Simulation summary

monoclinic Y5ZrN6(010) surface [No. 12], d_slab = 10.2 Å; r2SCAN+SOC (remark: doubtful: it includes the strain energy of another functional's geometry); surface energy γ: 2.16 J/m^2
Zr6C2N, (101) film, thickness ≈ 10 Å, indexed as {301} in the underlying tetragonal cell; HSE12s (remark: doubtful: this k-mesh is coarse for a metal); work function Φ: 3.15 eV
rhombohedral ordered AlP0.5Sb0.5 [No. 160], Vac_Al^0 (next to 3 P and 1 Sb), 72-atom supercell; r²SCAN; average displacement of first-nearest-neighbor atoms away from the defect site: -0.520 Å; maximum change in position of a host atom: 2.251 Å
Zr4InSiC2 [P-6m2], neutral Zr-on-In antisite, 32-atom cell; r²SCAN; average displacement of first-nearest-neighbor atoms away from the defect site: 0.004 Å; maximum change in position of a host atom: 0.056 Å
wurtz-stannite Ag2CdGeS4, Fe_Ag, substituted fraction x = 1/8; r²SCAN; substitution energy: 0.37 eV
tetragonal Sc2FeAl4Ge2(001) surface [No. 139], d_slab = 9.4 Å; PBEsol; theoretical electronic band gap: 0.00 eV
cubic MgIrCuAl [No. 216], Vac_Al^0, 32-site supercell, all Δμ = 0 relative to the elemental phases; MS-B86bl (remark: doubtful: it includes the strain energy of another functional's geometry); defect formation enthalpy ΔH_f: 3.08 eV
monoclinic Ca2ScSbO6 [No. 14], As_Sb, substituted fraction x = 1/4; PBEsol; theoretical largest eigenvalue gap in the neighborhood of the Fermi level: 3.544 eV; theoretical electronic gap between occupied and empty levels: 3.544 eV
SrNiGa3 [I4mm]; HSE06; bulk modulus B: 68 GPa
orthorhombic Pt2B(010) surface [No. 70], d_slab = 8.6 Å; MS1; work function Φ: 5.41 eV
tetragonal Ca2Ir2GaSi [No. 99]; OFR2; DOS within ~0.4 eV of E_F: 0.404 states/eV per atom
Fe4NiAl5 [P4/mmm], (110) surface, 6.1 Å film; r²SCAN; DOS within ~0.2 eV of E_F: 0.625 states/eV per atom; electron spin polarization in an energy window around E_F: -23.95 %; largest single-site spin moment (m_max): 2.726 μ_B
orthorhombic Cu2SnS3(010) surface [No. 44], d_slab = 17.1 Å; r2SCAN+SOC; valence band maximum below the vacuum level: 4.85 eV; vs measured: Cu2SnS3 (Cc): ionisation energy = 5.18 eV (powder, photoemission yield spectroscopy)
tetragonal ordered MnCo2Si0.5Ge0.5 [No. 123]; WC; DOS within ~0.4 eV of E_F: 0.386 states/eV per atom; electron spin polarization in an energy window around E_F: 62.88 %; largest single-site spin moment (m_max): 2.948 μ_B
hexagonal MnCuGa(11-20) surface [No. 187], d_slab = 6.1 Å; PBEsol; magnetization M: 1.13 μB per atom
monoclinic TiGa2F8 [No. 12], Ge_Ga, substituted fraction x = 1/6; PBEsol+DMFT; maximum dynamically screened moment of a d shell in the paramagnetic state: 0.981 μ_B; largest unscreened (instantaneous) d-shell local moment: 1.272 μ_B